Computed values

Calculations on Pb2SSe (P4/nmm) with LDA yield a mean atomic volume of 26.1 Å3/atom.
Calculations on TiAl (P-6m2) (-1.6% biaxial strain in the (11-20) plane) with PBEsol yield a density of states N(E) averaged over approximately EF ± 0.2 eV of 1.268 states/eV per atom, a mean Fermi velocity ⟨vF⟩ of 2.934 10⁵ m/s, a strain energy per atom of 2.162 meV atom⁻¹ and an average in-plane stress (tensile positive) of -1.508 GPa.
Calculations on HfZrSi2O8 (I-4m2) with PBE yield a computed VBM–CBM gap of 4.69 eV.
With PBE, we obtain for Fe4CoNi2 (R-3m, no. 166) a density of states N(E) averaged over approximately EF ± 0.2 eV of 1.134 states/eV per atom, a spin polarization near the Fermi level of -72.51 % and a largest single-site spin moment (m_max) of 2.778 μB.
In the lab, unstrained TiCo2Al (L2_1, Fm-3m) shows a saturation moment per atom of 0.177 μB. Calculations on TiCo2Al (P4/mmm) (+3% biaxial strain in the (110) plane) with PBE+D2 yield a magnetic moment per atom of 0.21 μB per atom.
With PBEsol, we obtain for Co2NiAgAl4 (Pmmm, no. 47) ([100] axis strained uniaxially by -0.5%) a mean atomic volume of 12.5 Å3/atom.
In experiments on unstrained BaTiO3 (tetragonal, P4mm), the smallest direct gap is 3.05 eV (single crystal, 298 K, from k^2 extrapolation, optical absorption edge). With GLLB-SC, we obtain for orthorhombic BaTiO3 ((010)-plane biaxial strain: -1.5%) a computed direct band gap of 4.255 eV.
With SevenNet-0 (machine-learned potential), we obtain for WCr2B3 (Cmcm, no. 63) a mean atomic volume of 9.2 Å3/atom.
With PBE, we obtain for MoReC2Se2 (P2/m, no. 10) a density of states N(E) averaged over approximately EF ± 0.2 eV of 0.378 states/eV per atom.
Calculations on Hf5CAs4 (R-3m, no. 166) with PBEsol yield a ρ of 11.28 g/cc, an average nearest-neighbor distance of 2.571 Å, a cell length a of 3.607 Å, a c-axis length of 47.19 Å and an average As-site bond length (6 nearest neighbors) of 2.674 Å.
Calculations on orthorhombic SrH2 ((001)-plane biaxial strain: -3.6%) with PBE yield a me* of 0.57 m₀.
Calculations on TeMoO6 (P4mm) with HSE06 yield a computed direct band gap of 2.461 eV.
Calculations on SnSeTe (P-3m1) (on the lattice of MoSeTe) with r2SCAN+rVV10 yield a density of states N(E) averaged over approximately EF ± 0.2 eV of 0.555 states/eV per atom.
With revPBE+D3(BJ), we obtain for ZnSnPAs (Pmm2, no. 25) (remark: without LO-TO splitting) a maximum zone-center phonon frequency (no LO-TO splitting) of 333 cm⁻¹.
When unstrained SiC (2H, P63mc) is measured, the band gap is 3.2 eV. Calculations on wurtzite SiC (+3% biaxial strain parallel to (0001), zero out-of-plane strain) with HSE06 yield a computed VBM–CBM gap of 3.40 eV.
Calculations on ordered Ga0.125Al0.875N (P3m1, no. 156) (pressure: 4.5 GPa) with GLLB-SC yield a computed VBM–CBM gap of 5.51 eV.
Calculations on a two-dimensional (2D) nanosheet of C with r²SCAN (remark: without LO-TO splitting) yield a maximum zone-center phonon frequency (no LO-TO splitting) of 1597 cm⁻¹.
With PBEsol, we obtain for Na2PtO2 (Immm, no. 71) ((001)-plane biaxial strain: -2.4%) a computed direct band gap of 1.907 eV.
As measured, GeS (Pnma) at ambient pressure has a volume of 20.48 Å³/atom (diffraction). With r²SCAN, we obtain for α-GeS (pressure: 2 GPa) a mean atomic volume of 20.5 Å3/atom.
With PBEsol, we obtain for PtGe2 (Pnnm, no. 58) a density of states N(E) averaged over approximately EF ± 0.2 eV of 0.367 states/eV per atom.
With PBE, we obtain for Y2PtZn (P4/mmm, no. 123) ((001)-plane biaxial strain: -0.5%) a cell length a of 3.536 Å, a c-axis length of 7.057 Å, a ρ of 8.248 g/cc, an average nearest-neighbor distance of 3.039 Å, a minimum first-shell coordination distance d_min of Zn of 3.105 Å and a maximum distance from Zn to its first-shell neighbors of 3.105 Å.
Calculations on ordered Mg0.25Cd0.5Hg0.25Te (Pm, no. 6) with HSE06@PBE yield a computed direct band gap of 1.431 eV.
With PBEsol, we obtain for NaPSeTe (P3m1, no. 156) a ρ of 3.495 g/cc, an average nearest-neighbor distance of 2.565 Å, a cell length a of 4.451 Å, a c-axis length of 7.215 Å and an average P-site bond length (4 nearest neighbors) of 2.556 Å.
With PET-OMat-S+D3(BJ) (machine-learned potential), we obtain for kesterite Cu2ZnGeSe4 ((001)-plane biaxial strain: -1.5%) a strain energy per atom of 2.256 meV atom⁻¹ and an average in-plane stress (tensile positive) of -1.128 GPa.